Simulation summary

According to DFT-LDA, the (001) surface of Nb2MoGe6 (C222) (13.4 Å film) has a computed bandgap energy of 0.0 eV.
According to HISS, B5P2AsSb2 (Imm2) has a computed bandgap energy of 1.4 eV.
At the r2SCAN meta-GGA level, BaSrTa2N2O4 (Cm) shows a computed bandgap energy of 0.9 eV. When BaSrTa2N2O4 (alloy, Pm-3m) is measured, the band gap is 1.95 eV (diffuse reflectance).
At the HSE06 hybrid DFT level, a (11-20) slab of V4N2PAs (P-6m2) (film 7.5 angstroms in thickness) shows a computed bandgap energy of 0.0 eV.
At the TM level, the (001) surface of Pb4CdS5 (I4/m) (11.7 Å film) shows a computed bandgap energy of 1.6 eV.
According to HSE06 hybrid DFT, a (110) slab of BeSiSb2 (I-42d) (film 6.1 angstroms in thickness) has a computed bandgap energy of 0.0 eV.
According to HSE06 hybrid DFT, a (010) slab of MgCd5Te6 (Cm) (film 20.6 angstroms in thickness) has a computed bandgap energy of 2.1 eV.
At the r2SCAN meta-GGA level, the (11-20) surface of IrSb (P63/mmc) (10.0 Å film) shows a computed bandgap energy of 0.0 eV.
According to HSE06 hybrid DFT, a (010) film of Ba5ZnIn2 (around 7 Å in thickness, indices relative to the ordered structure's axes, outermost Ba exchanged for Ca) has a computed bandgap energy of 0.0 eV.
According to HSE06 hybrid DFT, a (001) slab of CaPd2Sn (Pmmn) (film 10.6 angstroms in thickness) has a computed bandgap energy of 0.0 eV.
At the HSE06 hybrid DFT level, the (110) surface of TiIrZn2 (F-43m) (10.8 Å film) shows a computed bandgap energy of 0.0 eV.
According to evGW0@r2SCAN, half-Heusler ScRhTe has a computed bandgap energy of 0.7 eV.
At the HSE06 hybrid DFT level, LaZr8 (I4/mmm) shows a computed bandgap energy of 0.0 eV.
At the r2SCAN meta-GGA level, a (010) slab of LaYO4 (Cm) (film 4.0 angstroms in thickness) shows a computed bandgap energy of 3.7 eV.
According to HSEsol, a (100) film of CaPd4In2 (around 12 Å in thickness, indices relative to the ordered structure's axes, outermost Ca exchanged for Mg) has a computed bandgap energy of 0.0 eV.
At the r2SCAN meta-GGA level, a (001) slab of CsRb4I5 (Immm) (film 13.0 angstroms in thickness) shows a computed bandgap energy of 4.0 eV.